{"formula": "LaCo2Al5", "sg": "Immm, no. 71", "xc": "DFT-r2SCAN", "interband ε2 (0.5 eV)": 56, "interband ε2 (0.75 eV)": 40, "interband ε2 (1 eV)": 28, "interband ε2 (1.25 eV)": 21, "interband ε2 (1.5 eV)": 18, "interband ε2 (2 eV)": 15}
{"formula": "ordered SnSe0.5S0.5", "sg": "R-3m, no. 166", "xc": "r2SCAN+rVV10", "formation energy [eV per atom]": -0.43}
{"formula": "YPd2AgGa2", "sg": "P-3m1, no. 164", "xc": "DFT-r2SCAN", "interband ε2 (0.5 eV)": 58, "interband ε2 (0.75 eV)": 36, "interband ε2 (1 eV)": 22, "interband ε2 (1.25 eV)": 19, "interband ε2 (1.5 eV)": 16, "interband ε2 (2 eV)": 10}
{"formula": "6R-tantalum(IV) sulfide", "xc": "r2SCAN+rVV10", "plasma frequency [eV]": 3.46, "rms Fermi velocity [×10⁵ m/s]": 3.94, "resistivity times mean free path [×10⁻¹⁶ Ω m²]": 18.1, "lowest plasma frequency [eV]": 0.52, "highest plasma frequency [eV]": 4.22, "resistivity times mean free path along best axis [×10⁻¹⁶ Ω m²]": 12.1, "measured": "TaS2 (P63/mmc): plasma energy 2.98 eV (roughly, in the basal plane, from the integrated optical conductivity, on a single crystal)"}
{"formula": "Y3AsTe3", "sg": "P63/m, no. 176", "xc": "r2SCAN+rVV10 shifted to the HSE06 gap", "calculated onset above band gap [eV]": 0.36, "onset of direct absorption at 10 per μm [eV]": 1.98, "direct absorption at 589 nm [per μm]": 14, "efficiency of an ideal solar cell 0.5 μm thick by direct absorption [%]": 14.2}
{"formula": "Ca8Pd3Ag2", "sg": "Cmmm", "xc": "DFT-r2SCAN", "states at the Fermi level per eV per atom of its element (Ca 3d)": 0.33, "states at the Fermi level per eV per atom of its element (Pd 4d)": 0.077, "states at the Fermi level per eV per atom of its element (Ag 4d)": 0.020}
{"formula": "Zr4Ag3", "sg": "I4/mmm, no. 139", "xc": "DFT-r2SCAN", "shear modulus [GPa]": 42.6, "Young's modulus [GPa]": 113, "Poisson ratio": 0.33, "density [g/cm³]": 7.92, "hydrostatic bulk modulus [GPa]": 112, "universal anisotropy index": 2.1}
{"formula": "Cs2PuCl4F2", "sg": "C2/m, no. 12", "xc": "r2SCAN+rVV10", "sizes of spin moments (with spin-orbit coupling, Pu) [μB]": 3.27, "net spin moment (with spin-orbit coupling) [μB per formula unit]": 3.84}
{"formula": "NaPbInF6", "sg": "P42nm, no. 102", "xc": "DFT-r2SCAN", "nearest neighbours (In–F) [Å]": 2.08, "nearest neighbours (Na–F) [Å]": 2.30, "nearest neighbours (Pb–F) [Å]": 2.40}
{"formula": "Na2AgBi", "sg": "Cmcm, no. 63", "xc": "r2SCAN+rVV10", "field gradient Vzz (Bi) [×10²¹ V/m²]": 23.9, "field gradient's asymmetry (Bi)": 0.94, "quadrupole coupling size (Bi) [MHz]": 243, "highest NQR line (Bi) [MHz]": 37.5}
{"formula": "tungsten(VI) oxide", "sg": "P212121, no. 19", "xc": "DFT-r2SCAN", "electron density of states mass [m_e]": 1.6, "effective density of conduction states at 300 K [per cm³]": 5.1e+19, "distance to the next conduction band [eV]": 0.00, "hole mass [m_e]": 3.0, "hole density of states mass [m_e]": 5.8, "effective density of valence states at 300 K [per cm³]": 3.5e+20}
{"formula": "Ni9InSn2", "sg": "P4/mmm, no. 123", "xc": "DFT-r2SCAN", "magnetic moment [μB per atom]": 0.11}
{"formula": "AgSn5As4", "sg": "I4/mmm, no. 139", "xc": "DFT-r2SCAN", "electrons per atom (filled shells, Ag 4d)": 9.8, "band centre from the Fermi level (filled shells, Ag 4d) [eV]": -5.09, "electrons per atom (filled shells, Sn 5s)": 1.6, "band centre from the Fermi level (filled shells, Sn 5s) [eV]": -6.73, "electrons per atom (filled shells, Sn 5p)": 2.2, "electrons per atom (filled shells, As 4s)": 1.7}
{"formula": "Sc2Al2Ge2C", "sg": "I4/mmm", "xc": "DFT-r2SCAN", "formation energy [eV per atom]": -0.57}
{"formula": "C15H15NO4S", "sg": "P-1", "xc": "r2SCAN + SOC", "valence spin splitting [meV]": 0.00, "valence spin splitting coefficient α [eV Å]": 0.00, "conduction spin splitting [meV]": 0.00, "conduction spin splitting coefficient α [eV Å]": 0.00}
{"formula": "cesium hexabromotungstate(IV)", "sg": "Fm-3m, no. 225", "xc": "r2SCAN+U+rVV10", "magnetic moment [μB per atom]": 0.00}
{"formula": "Rb2ZrCl2F4", "sg": "C2/m", "xc": "DFT-r2SCAN", "quadrupole coupling size (Zr) [MHz]": 74.8, "highest NQR line (Zr) [MHz]": 21.9, "field gradient Vzz (Cl) [×10²¹ V/m²]": 6.27, "field gradient's asymmetry (Cl)": 0.06, "quadrupole coupling size (Cl) [MHz]": 12.4, "highest NQR line (Cl) [MHz]": 6.20}
{"formula": "Ba2Cu4InGe3", "sg": "P-4m2", "xc": "DFT-r2SCAN", "unscreened plasma energy of free electrons [eV]": 4.60, "least unscreened plasma energy over polarisations [eV]": 3.69, "lowest plasmon [eV]": 12.07, "plasmonic quality −ε1/ε2 at 633 nm": 0.48, "sunlight absorbed by an opaque piece [%]": 41, "daylight through a 10 nm film [%]": 44}
{"formula": "K3AmO4", "sg": "P2/c, no. 13", "xc": "DFT-r2SCAN", "sizes of spin moments (with spin-orbit coupling, Am) [μB]": 3.72, "sizes of spin moments (with spin-orbit coupling, O) [μB]": 0.12, "net spin moment (with spin-orbit coupling) [μB per formula unit]": 3.86}
{"formula": "HfMn6Ge6", "sg": "P6/mmm, no. 191", "xc": "DFT-r2SCAN", "states at Fermi level with spin-orbit coupling [per eV per atom]": 0.25}
{"formula": "KVO(SO4)2", "sg": "P212121", "xc": "r2SCAN + SOC", "valence spin splitting [meV]": 0.00, "conduction spin splitting [meV]": 0.00}
{"formula": "YRhP", "sg": "P-6m2, no. 187", "xc": "DFT-r2SCAN", "sunlight absorbed by an opaque piece [%]": 42, "daylight through a 10 nm film [%]": 38, "width of hyperbolic range [eV]": 0.13, "mean interband ε2 from 800 to 2500 nm": 21}
{"formula": "Cs2Sr2BiSb", "sg": "P4mm, no. 99", "xc": "r2SCAN+rVV10", "electron mass (in the ab plane) [m_e]": 0.21, "electron mass (along c) [m_e]": 0.26}
{"formula": "Sr5Au2Zn", "sg": "I4/mcm, no. 140", "xc": "DFT-r2SCAN", "formation energy [eV per atom]": -0.49}